1. SrMg3PbN4 (P1), P1 order with 46% unlike pairs: HSE06 hybrid DFT mean atomic volume 14.6 A^3/atom
2. orthorhombic silicon(IV) sulfide (Ibam), -4.5% biaxial strain parallel to (010): rev-vdW-DF2 mean atomic volume 23.0 A^3/atom; vs measured: unstrained SiS2 (Ibam): volume 24.65 Å³/atom (diffraction)
3. Pb2MnZnO2SeS (P3m1): Hartree-Fock total magnetic moment per atom 0.62 μB/atom
4. zinc-blende gallium(III) antimonide, -0.8% biaxial strain parallel to (001): HSE06 hybrid DFT theoretical energy band gap 0.66 eV; vs measured: unstrained GaSb (cubic, F-43m): band gap 0.7 eV (300 K)